Simulation summary

Within r²SCAN, CmTa4C5 in R-3m is found to have a shear modulus of 192.3 GPa and a Young's modulus of 468 GPa.
Within r²SCAN, Li2 Pb1 Sr1 in Fm-3m is found to have a net moment of 0.00 μB/atom.
Li2 Tl1 in P6/mmm was studied in the RPA on formation and cohesion (on PBEsol's orbitals), where its formation energy by the RPA equals -0.20 eV per atom and its cohesive energy by the RPA equals 1.89 eV per atom.
Within r²SCAN, H5 K1 Mn2 in P-62m is found to have a volume of 12.0 Å³/atom.
Within r²SCAN, P6 Sn2 Sr5 in Pbam is found to have a density of 4.06 g/cm³, an energy above competing phases of 14 meV/atom and a cohesive energy of 3.78 eV/atom.
Within HSE, Na1 Nb1 O2 in P63/mmc is found to have a theoretical least direct gap of 2.41 eV.
GdThTl in P63/mmc was studied in GGA-PBE, where its density equals 10.84 g/cm³, its energy above competing phases equals 150 meV/atom, its cohesive energy equals 4.11 eV/atom and its states at Fermi level equals 0.99 per eV per atom.
Ruddlesden-Popper Sr3Mo2O7 was studied in GGA-PBE, where its density equals 5.73 g/cm³, its energy above competing phases equals 34 meV/atom, its cohesive energy equals 5.72 eV/atom and its states at Fermi level equals 0.43 per eV per atom.
Ba1 Cd2 Mn1 Te4 in P3121 was studied in r²SCAN+rVV10, where its density equals 5.46 g/cm³, its energy above competing phases equals 64 meV/atom and its cohesive energy equals 3.16 eV/atom.
Within r²SCAN+D3, Bi1 Cl4 La3 O4 in P4mm is found to have a density of 6.01 g/cm³ and an energy above competing phases of 18 meV/atom.
Experimentally, Mn3As2 (C2/m) has an ordered moment of 4.48 μB (for Mn, give or take 0.13, the largest of four Mn sites, at 3 K, by neutron diffraction, on a powder) and a saturation moment per atom of 0.1938 μB (magnetometry). Mn3As2 in Ibam was studied in r²SCAN, where its largest atomic moment equals 4.01 μB, its magnetisation equals 0.00 T and its lead of parallel spins over the best other order equals -427 meV per magnetic atom.
Within r²SCAN, BaFeF5 in P21 is found to have a net moment of 0.00 μB/atom.
Within r²SCAN, Ag1 Ta1 Te3 in Cmcm is found to have a density of 8.50 g/cm³, an energy above competing phases of 70 meV/atom and a states at Fermi level of 0.09 per eV per atom.
B5 P1 S4 in P3m1 was studied in HSE, where its theoretical least direct gap equals 3.44 eV and its density equals 2.38 g/cm³.
Be1 Mo3 in Cmcm was studied in r²SCAN, where its energy of formation equals -0.09 eV/atom.
Within HSE, Be1 Ca1 O5 Sm2 in Pmc21 (remark: 4f moments left out) is found to have a net moment of 0.00 μB/atom.
As1 Sc1 Te1 in P4/nmm was studied in GGA-PBE, where its energy of formation equals -0.97 eV/atom.
When Ba1 C1 O3 (Pnma) is measured, the volume is 15.22 Å³/atom (diffraction). Within HSE, Ba1 C1 O3 in P4bm is found to have a volume of 13.8 Å³/atom.
Within r²SCAN, Lu4Ni3O9 in P-1 is found to have a volume of 11.5 Å³/atom.
BaThI6 in P-31c was studied in HSE, where its theoretical band gap equals 4.12 eV.
Cr1 F2 Fe1 I2 in Pmna was studied in r²SCAN+U, where its largest altermagnetic splitting equals 0.36 eV, its mean altermagnetic splitting equals 0.137 eV and its lead of the best altermagnetic order over the best other equals 4.3 meV per magnetic atom.
Within GW (G0W0 from r²SCAN), O3 Sb1 Ta1 in C2/m (start: r²SCAN) is found to have a theoretical band gap of 1.83 eV.
Eu1 In2 Pd1 in Cmcm was studied in r²SCAN, where its volume equals 23.6 Å³/atom.
Within GGA-PBE, Co3 Sb4 U3 in I-43d is found to have a volume of 20.1 Å³/atom.
Na3LaI3Br3 in R3 was studied in r²SCAN+rVV10, where its volume equals 35.1 Å³/atom.
Within r²SCAN, Cr1 Ni1 Si1 in Cmcm is found to have an energy of formation of -0.42 eV/atom.
Within HSE, Cd1 O6 Sr2 U1 in P21/c is found to have a theoretical band gap of 3.77 eV.
Hg2 I1 Te1 in C2/c was studied in r²SCAN+rVV10, where its density equals 7.81 g/cm³, its energy above competing phases equals 52 meV/atom and its cohesive energy equals 1.56 eV/atom.
Within r²SCAN+rVV10, H6 La1 Th2 in P-3m1 is found to have a shear modulus of 32 GPa and a Young's modulus of 85 GPa.
Within r²SCAN, Fe4 N3 Na1 O2 in Cmc21 is found to have a volume of 12.0 Å³/atom.
Fe1 O2 in Pca21 was studied in r²SCAN+U, where its net moment equals 0.00 μB/atom.
Within r²SCAN, Au1 Bi1 Sb1 in C2 is found to have a volume of 29.2 Å³/atom.